## In3GaTe2Se2 in P3m1
DFT-LDA results
formation enthalpy: -0.4 eV per atom

## ordered Zr0.25Ti0.75O2 in C222, orthorhombic
MACE-MPA-0 (machine-learned potential) results
average volume per atom: 13 Å³/atom

## scheelite-type lead tungstate in I4_1/a, tetragonal
LAK results
calculated bandgap energy: 3.8 eV
observed: band gap = 4.7 eV (thermoluminescence and photocurrent)

## NaCl-type yttrium arsenide(0 0 1) slab, 5.8 Å film
r2SCAN meta-GGA results
remark: doubtful: it includes the strain energy of another functional's geometry
surface formation energy: 0.7 J m⁻²

## intermetallic Pd2Ni3(1 0 0) slab in C2/m, monoclinic, 11.0 Å film
GGA-PBEsol results
surface formation energy: 2.2 J m⁻²

## yttrium oxide in Pbcn, orthorhombic
r2SCAN meta-GGA results
ρ_calc: 5.320 g/cm³
average nearest-neighbor distance: 2.235 Å
lattice constant a: 8.323 Å
b lattice parameter: 5.763 Å
lattice parameter c: 5.878 Å
mean Y–neighbor distance (6 nearest neighbors): 2.296 Å
observed: Y2O3 (Ia-3): density = 5.01 g/cm³ (298 K)

## CdSnSb2 in P3m1
GGA-PBEsol results
lowest Γ-point phonon frequency excluding acoustic modes (imaginary reported as negative): 22.49 cm^-1

## rock-salt NaCl in Fm-3m, (110) surface, 18.1 Å film
PBE0@PBE results
calculated minimum vertical band gap: 6.381 eV
observed: bulk NaCl (Fm-3m): band gap = 9.0 eV

## intermetallic Pt2Pd3(1 1 0) slab in Immm, orthorhombic, 9.1 Å film
GGA-PBE results
average nearest-neighbor distance: 2.752 Å
film thickness t from the outermost nuclear positions: 6.945 Å
minimum atomic pair distance r_min: 2.720 Å

## ordered Ta0.5Nb0.5C in P-6m2, hexagonal, neutral Nb monovacancy (V_Nb), 36-atom cell
GGA-PBEsol results
DOS within ~0.4 eV of EF: 0.590 states/eV per atom

## indium bismuth telluride In2BiTe3 in P-3m1, trigonal, (10-10)-oriented surface, 7.7 Å film
GGA-PBEsol results
remark: doubtful
DOS within ~0.2 eV of EF: 0.463 states/eV per atom

## lead calcium titanium oxide PbCaTi2O6 in Pmm2, orthorhombic, F incorporated on the O sublattice (F_O) (site 2 of 4), 16.7% F
GGA-PBEsol results
lattice constant a: 3.991 Å
b lattice parameter: 7.864 Å
lattice parameter c: 3.904 Å
average bond length at the dopant site (2 nearest neighbors): 1.997 Å

## B2 BeCo, As incorporated on the Be sublattice (As_Be), 1 in 16
r2SCAN meta-GGA results
DOS within ~0.4 eV of EF: 0.785 states/eV per atom
near-EF spin polarization: -28.80 %
highest spin moment of any atom: 0.545 Bohr magnetons

## TaWGeSi3(0 1 0) slab in Amm2, orthorhombic, 6.9 Å film
SevenNet-l3i5 (machine-learned potential) results
surface formation energy: 1.4 J m⁻²

## ZnCd2WN4 in Pc
GGA-PBEsol results
average volume per atom: 14 Å³/atom

## manganese cobalt silicide MnCoSi in Pnma, orthorhombic, (0 1 0)-oriented surface, 3.5 Å film
r2SCAN meta-GGA results
remark: doubtful: it includes the strain energy of another functional's geometry
surface formation energy: 2.1 J m⁻²